DFT results

With vdW-DF2, we obtain for ScB2N3 (space group R-3c) an average volume per atom of 11.1 Å^3/atom.
With GFN1-xTB (tight binding), we obtain for GeSi5 (space group I-4m2) an average volume per atom of 22.3 Å^3/atom.
With r2SCAN meta-GGA, we obtain for MnSbSe2I (space group C2/m) (spins alternating (001) planes) an average volume per atom of 27.8 Å^3/atom. When MnSbSe2I (C2/m) is measured, the volume is 27.15 Å³/atom (153 K, diffraction).
Calculations on LaLuO3 (lanthanum lutetium oxide) (space group C2/m) with DFT (PBE) yield an average volume per atom of 14.8 Å^3/atom.
With DFT-LDA, we obtain for Na2H2OTe (space group Pm) an average volume per atom of 16.5 Å^3/atom.
With r2SCAN meta-GGA, we obtain for cubic PbZrO3 (space group Pm-3m) (started as Pm-3m) an average volume per atom of 14.4 Å^3/atom. Experimentally, PbZrO3 (Pbam) has a volume of 14.25 Å³/atom (300 K, diffraction).
With PET-OMat-S+D3(BJ) (machine-learned potential), we obtain for SnSSe (space group C2/m) (-2% uniaxial strain along [010]) an average volume per atom of 24.1 Å^3/atom.
With DFT (PBEsol), we obtain for IrNi3Si4 (space group Pm) (-1.5% biaxial strain in the (010) plane) an average volume per atom of 12.4 Å^3/atom.
With DFT (PBEsol), we obtain for Cs2LiInCl6 (space group P4/mmm) (+1.2% uniaxial strain along [110]) an average volume per atom of 28.1 Å^3/atom. Experiment gives unstrained Cs2LiInCl6 (R-3m) a volume of 28.02 Å³/atom (diffraction).
Calculations on V3Sb2Se3 (space group P-62m) with DFT (PBEsol) yield an average volume per atom of 19.4 Å^3/atom.
With DFT (PBE), we obtain for alpha-titanium (space group P6_3/mmc) (+1.5% biaxial strain in the (0001) plane) an average volume per atom of 17.7 Å^3/atom. In the lab, unstrained Ti (P63/mmc) shows a volume of 17.66 Å³/atom (diffraction).
Calculations on ordered Sn0.3Ge0.7 (space group R3m) (+0.75% biaxial strain in the (0001) plane) with DFT (PBEsol) yield an average volume per atom of 27.2 Å^3/atom.